Computed values

At the DFT (r2SCAN) level, SrMg<sub>2</sub>SbBi (#8) shows a lattice constant a of 8.257 Å, a lattice constant b of 4.768 Å, a lattice constant c of 7.929 Å, a density of 4.968 g/cm³, a mean distance to the nearest neighbour of 3.003 Å and a mean distance from Mg to its 4 nearest neighbours of 2.913 Å.

According to DFT (r2SCAN), Cl on the Br site in vacancy-ordered double perovskite Cs<sub>2</sub>TeBr<sub>6</sub> (1/24 substitution) has a lattice constant a of 11.05 Å, a mean distance from the doped site to its nearest neighbour of 2.562 Å and a change in volume per atom of -0.557 %.

According to DFT (r2SCAN), Ag on the Cu site (site 3 of 3) in PdCu<sub>6</sub> (#166) (1/24 substitution) has a lattice constant a of 4.100 Å, a lattice constant c of 17.65 Å, a mean distance from the doped site to its 14 nearest neighbours of 2.725 Å and a change in volume per atom of 1.665 %.

At the DFT (r2SCAN) level, YNiCuSi<sub>2</sub> (#119) shows a lattice constant a of 3.958 Å and a lattice constant c of 9.676 Å.

According to DFT (r2SCAN), As on the Te site in BeCu<sub>2</sub>SnTe<sub>4</sub> (#82) (1/16 substitution) has a lattice constant a of 5.975 Å, a lattice constant c of 11.93 Å, a mean distance from the doped site to its 4 nearest neighbours of 2.395 Å and a change in volume per atom of -1.667 %.

According to DFT (r2SCAN), TiBi<sub>4</sub> (#15) has a lattice constant a of 9.427 Å, a lattice constant b of 13.49 Å, a lattice constant c of 5.849 Å, a density of 10.05 g/cm³, a mean distance to the nearest neighbour of 2.957 Å and a β of the conventional cell of 128.3 °.

At the DFT (r2SCAN) level, Bi on the Pb site in Sr<sub>2</sub>PbSnO<sub>6</sub> (#14) (1/4 substitution) shows a lattice constant a of 5.815 Å, a lattice constant b of 5.889 Å, a lattice constant c of 10.09 Å, a mean distance from the doped site to its 6 nearest neighbours of 2.177 Å and a change in volume per atom of 0.858 %.

At the DFT (r2SCAN) level, Si on the Ga site in SrPtGa (#187) (1/8 substitution) shows a lattice constant a of 4.295 Å, a lattice constant c of 4.533 Å, a mean distance from the doped site to its 3 nearest neighbours of 2.376 Å and a change in volume per atom of -0.569 %.

In experiments on Cs2MnSe2 (Ibam), a = 7.589, b = 14.323, c = 6.684 Å (diffraction, on the paper's own axes). At the DFT (r2SCAN) level, Cs<sub>2</sub>MnSe<sub>2</sub> (#72) (remark: not the ground state) shows a lattice constant a of 7.591 Å, a lattice constant b of 14.47 Å and a lattice constant c of 6.780 Å.

At the DFT (r2SCAN) level, Bi substituting for Cu in triclinic CuWO4 (P-1) (1 in 4) (remark: not the ground state) shows a lattice constant a of 4.940 Å, a lattice constant b of 4.958 Å, a lattice constant c of 5.961 Å, a mean distance from the doped site to its 4 nearest neighbours of 2.252 Å and a change in volume per atom of 8.083 %.

According to DFT (r2SCAN), Li substituting for Ag in SrPtAgGa2 (Cmme) (1 in 6) has a lattice constant a of 6.314 Å, a lattice constant b of 6.330 Å, a lattice constant c of 10.39 Å, a mean distance from the doped site to its 4 nearest neighbours of 2.684 Å and a change in volume per atom of 0.017 %.

At the hybrid DFT (HSE06) level, In on the Ga site in Y<sub>3</sub>GaS<sub>6</sub> (#36) (1/4 substitution) shows a lattice constant a of 10.68 Å, a lattice constant b of 13.31 Å, a lattice constant c of 6.480 Å, a mean distance from the doped site to its 4 nearest neighbours of 2.449 Å and a change in volume per atom of 0.801 %.

According to DFT (r2SCAN), SrIrCuO5 (C2/c) has a lattice constant a of 6.346 Å, a lattice constant b of 9.404 Å and a lattice constant c of 7.191 Å.

According to DFT (r2SCAN), Sc6Ga2N (Fm-3m) has a lattice constant a of 8.775 Å.

According to DFT (r2SCAN), Ga on the Ni site in Ti<sub>2</sub>Ni (#227) (1/8 substitution) has a lattice constant a of 11.30 Å, a mean distance from the doped site to its 12 nearest neighbours of 2.737 Å and a change in volume per atom of 1.417 %.

According to DFT (r2SCAN), Se on the O site in Ti<sub>3</sub>Cu<sub>3</sub>O (#227) (1/4 substitution) has a lattice constant a of 11.38 Å, a mean distance from the doped site to its 6 nearest neighbours of 2.393 Å and a change in volume per atom of 5.501 %.

According to DFT (r2SCAN), O on the H site (12-fold site) in Ba<sub>2</sub>H<sub>3</sub>Br (#164) (16.7% O doping) has a lattice constant a of 4.385 Å, a lattice constant c of 7.720 Å, a mean distance from the doped site to its 12 nearest neighbours of 2.857 Å and a change in volume per atom of -1.955 %.

According to DFT (PBEsol), Cu on the Cr site (site 3 of 3) in Cr<sub>5</sub>MnRh<sub>6</sub> (#65) (1/15 substitution) (remark: not the ground state; doubtful) has a lattice constant a of 3.731 Å, a lattice constant b of 11.26 Å, a lattice constant c of 7.209 Å, a mean distance from the doped site to its 12 nearest neighbours of 2.644 Å and a change in volume per atom of -0.111 %.

At the DFT (r2SCAN) level, Ni on the Cu site in AgCuIn<sub>4</sub> (#66) (1/6 substitution) shows a lattice constant a of 5.482 Å, a lattice constant b of 9.575 Å, a lattice constant c of 9.529 Å, a mean distance from the doped site to its 10 nearest neighbours of 2.800 Å and a change in volume per atom of -0.544 %.

At the DFT (r2SCAN) level, Rh3BSn (I4/mcm) shows a lattice constant a of 5.729 Å, a lattice constant c of 8.481 Å, a density of 10.46 g/cm³, a mean distance to the nearest neighbour of 2.198 Å and a shortest distance between two atoms of 2.078 Å.

At the rVV10 level, TiSn<sub>2</sub>PtSe<sub>8</sub> (#1) shows a lattice constant a of 3.836 Å, a lattice constant b of 6.736 Å and a lattice constant c of 12.08 Å.

According to DFT (r2SCAN), Sb on the As site (next to 1 Al and 3 Ga) in Ga<sub>3</sub>Al<sub>2</sub>PAs<sub>4</sub> (#8) (1/12 substitution) has a lattice constant a of 6.929 Å, a lattice constant b of 20.02 Å, a lattice constant c of 4.003 Å, a mean distance from the doped site to its 4 nearest neighbours of 2.595 Å and a change in volume per atom of 1.672 %.

According to DFT (r2SCAN), Sc2TiNi9 (P4/mmm) has a lattice constant a of 3.633 Å and a lattice constant c of 10.93 Å.

At the DFT (PBEsol) level, ordered Mg<sub>0.125</sub>Zn<sub>0.875</sub>O (#119) shows a lattice constant a of 6.448 Å and a lattice constant c of 9.114 Å.

According to hybrid DFT (HSE06), Sr2CdTeO6 (C2/m) has a lattice constant a of 9.956 Å, a lattice constant b of 5.756 Å, a lattice constant c of 5.840 Å, a density of 6.174 g/cm³, a mean distance to the nearest neighbour of 2.068 Å and a β of the conventional cell of 124.7 °.

At the DFT (r2SCAN) level, P substituting for Ge in HfGeO4 (I41/a) (1 in 8) shows a lattice constant a of 4.858 Å, a lattice constant c of 10.51 Å, a mean distance from the doped site to its 4 nearest neighbours of 1.563 Å and a change in volume per atom of 0.096 %.

According to DFT (r2SCAN), Mo on the Ti site in Cu3Au-type TiPt<sub>3</sub> (1/8 substitution) has a lattice constant a of 3.925 Å, a mean distance from the doped site to its 12 nearest neighbours of 2.790 Å and a change in volume per atom of 0.351 %.

At the DFT (r2SCAN) level, Nb<sub>4</sub>AlB (#124) shows a lattice constant a of 6.058 Å and a lattice constant c of 5.085 Å.

At the DFT (r2SCAN) level, Au on the Sn site in SnZnCrSe<sub>4</sub> (#74) (1/4 substitution) shows a lattice constant a of 7.599 Å, a lattice constant b of 7.612 Å, a lattice constant c of 11.10 Å, a mean distance from the doped site to its 6 nearest neighbours of 2.703 Å and a change in volume per atom of -1.635 %.

According to DFT (r2SCAN), La on the Y site (3-fold site) in Y<sub>5</sub>Ir<sub>2</sub>Sb (#140) (5% La doping) has a lattice constant a of 7.796 Å, a lattice constant c of 13.45 Å, a mean distance from the doped site to its 3 nearest neighbours of 2.960 Å and a change in volume per atom of 0.731 %.

At the DFT (r2SCAN) level, Fe<sub>5</sub>Co<sub>4</sub>Ge (#12) shows a lattice constant a of 12.08 Å, a lattice constant b of 4.013 Å, a lattice constant c of 4.957 Å, a density of 8.445 g/cm³, a mean distance to the nearest neighbour of 2.437 Å and a β of the conventional cell of 106.0 °.

At the r2SCAN+D3(BJ) level, ordered InSe<sub>0.75</sub>S<sub>0.25</sub> (#25) shows a lattice constant a of 3.986 Å, a lattice constant b of 16.76 Å and a lattice constant c of 6.899 Å.